Compound, Symmetry, System, observed, Functional, Remark, Result
palladium copper germanide Pd2CuGe, #59, -, -, PET-OMat-S (machine-learned potential), -, average volume per atom 14.3 Å3/atom
MgMnSe2, P-4m2, at 3 GPa, -, WC, -, calculated E_g 0.55 eV
Ge2Si5C, #156, -, -, MACE-MPA-0 (machine-learned potential), -, formation enthalpy 0.24 eV per atom
Sr2AgCuS2F2, #115, -, -, optB88-vdW, -, calculated E_g 1.29 eV
Hf4Fe3Pt, Pmmm, spins ferromagnetic, -, DFT-PBEsol, -, formation enthalpy -0.47 eV per atom
Sn4S3Te, #38, -, -, DFT-r2SCAN, -, first-shell S bond distance (max.) 3.335 angstrom
YFe2Al2, I4/mmm, spins ferromagnetic, -, DFT-r2SCAN, -, total magnetic moment per atom 0.77 μB per atom
C9H9ClN2O2, #2, +2.4% equibiaxial strain in (001), "unstrained C9H9ClN2O2 (P-1): volume = 10.20 Å³/atom (298 K, diffraction)", HSE06+D3(BJ), -, average volume per atom 10.2 Å3/atom
Zr4N2O5, #108, -1% equibiaxial strain in (110), -, DFT-HSE06, -, calculated lowest direct bandgap 3.743 eV
intermetallic Fe2In3, #164, -1% equibiaxial strain in (0001), -, WC, -, DOS within ~0.2 eV of E_F 0.468 states/eV per atom; spin polarisation of the electronic states near the Fermi level -44.61 %; highest spin moment of any atom 2.268 Bohr magnetons; strain-induced change in total energy 2.550 meV per atom; average in-plane stress (tensile positive) -2.215 GPa
intermetallic Nb8Rh, #139, -, -, DFT-r2SCAN, -, average volume per atom 17.5 Å3/atom
intermetallic La4In3, #148, -, -, PET-MAD-S 1.6 (machine-learned potential), without LO-TO splitting, highest-frequency Γ mode without LO–TO splitting 117 1/cm
C7H6N4S3, P-1, -, -, HSE06+D3, -, calculated E_g 2.81 eV
Al3SbAs2, #164, -, -, PET-OMAD-S (machine-learned potential), -, formation enthalpy -0.15 eV per atom
Ce4IrSeS2, #10, in the La4IrSeS2 lattice, -, DFT-PBEsol, -, average distance from each atom to its closest neighbor 2.911 angstrom; mean distance d_avg of the 6 nearest atoms from the Ce site 2.954 angstrom
A15 V3Ir, -, -, -, DFT-r2SCAN, -, formation enthalpy -0.57 eV per atom
Ge3Si4C3, #8, under 16 GPa pressure, -, DFT-HSE06, -, average volume per atom 12.6 Å3/atom
Hf3SnSe7Te, #156, -, -, DFT-r2SCAN, doubtful: it includes the strain energy of another functional's geometry, formation enthalpy -1.22 eV per atom
V5Fe, Cmmm, -, -, WC, -, calculated E_g 0.00 eV
strontium carbide Sr3C, #67, under 1 GPa pressure, -, optB88-vdW, -, DOS within ~0.2 eV of E_F 1.010 states/eV per atom
intermetallic Hf3AuCu2Zn3, #189, -, -, optB88-vdW, doubtful: it includes the strain energy of another functional's geometry, formation enthalpy -0.26 eV per atom
Sc2Hf5ZrN8, I4/mmm, at 4 GPa, -, vdW-DF3-opt2, -, DOS within ~0.4 eV of E_F 0.284 states/eV per atom
intermetallic Ti6CrMn5, #65, -, -, MACE-MPA-0 (machine-learned potential), -, "VRH shear modulus G 61.42 GPa; E_VRH 163.2 GPa; VRH Poisson's ratio 0.328; longitudinal sound speed in the polycrystalline material 6.138 km s⁻¹; speed of sound (shear waves, polycrystal) 3.103 km s⁻¹; θ_D^el 436.9 K"
Ge3Si3C2, #25, "-3.6% strain along [001], no Poisson relaxation", -, DFT-PBEsol, -, DOS within ~0.2 eV of E_F 0.054 states/eV per atom; strain-induced change in total energy 13.10 meV per atom; tension-positive uniaxial stress -7.435 GPa